With DFT (PBEsol), we obtain for the (10-10) surface of Ti3CN2 (space group P-3m1) (7.9 Å film) a work function φ of 3.58 eV.

Calculations on the (100) facet of MgCu₂SnSe₄ (magnesium copper tin selenide) (space group C2/m) (t_film = 12.6 Å) with PBE+D3(BJ) yield a work function φ of 5.41 eV.

With DFT (PBE), we obtain for the (110) facet of titanium (space group Fm-3m) (t_film = 4.3 Å) a work function φ of 3.13 eV. In experiments on Ti (P63/mmc), the work function is 4.33 eV.

With DFT (PBEsol), we obtain for the (100) surface of AuSn2 (space group Pbca) (6.9 Å film) a work function φ of 4.17 eV.

With DFT (PBEsol), we obtain for an ultrathin sheet of TaSn₂S₅Se a work function φ of 5.78 eV.

Calculations on an ultrathin sheet of zirconium ditelluride (space group P-3m1) (2 ML) with DFT (PBEsol) yield a work function φ of 4.95 eV.

With DFT (PBEsol), we obtain for the (001) facet of PdNiSi₂ (palladium nickel silicide) (space group P2₁) (t_film = 13.9 Å) a work function φ of 4.75 eV.

With RPBE, we obtain for the (100) surface of BiCuSeO (space group P4/nmm) (5.9 Å film) a work function φ of 3.83 eV.

With MS2, we obtain for the (100) facet of LaSbTe (space group P4/nmm) (t_film = 10.9 Å) a work function φ of 4.35 eV.

Calculations on the (110) surface of AgCd (space group Pm-3m) (11.7 Å film) with DFT (PBEsol) yield a work function φ of 4.53 eV.

With DFT (PBE), we obtain for an antimony substitutional on tellurium in a sheet of B₂CTe (Sb doping level: 11.1%) (remark: doubtful) a work function φ of 3.09 eV.

Calculations on an ultrathin sheet of NbSnS₂Se₂ (space group Pm) (1-layer-thick film) with rev-vdW-DF2 (remark: doubtful) yield a work function φ of 5.54 eV.

Calculations on the (11-20) facet of intermetallic NiCu₂Al (space group P3m1) (t_film = 5.3 Å) with DFT (PBE) yield a work function φ of 4.26 eV.

With DFT (PBE), we obtain for the (11-20) facet of vanadium nitride (space group P6₃mc) (t_film = 8.9 Å) a work function φ of 3.90 eV. When VN (Fm-3m) is measured, the work function is 3.56 eV.

Calculations on the (111) facet of fcc cobalt (t_film = 15.9 Å) with r2SCAN meta-GGA (remark: doubtful) yield a work function φ of 5.22 eV. Measurements on Co (fcc, Fm-3m) find a work function of 5 eV.

Calculations on a (010)-oriented slab of intermetallic VNi₂ (thickness ~7 Å, Cr replacing the outermost V atoms) with DFT (PBE) yield a work function φ of 4.53 eV.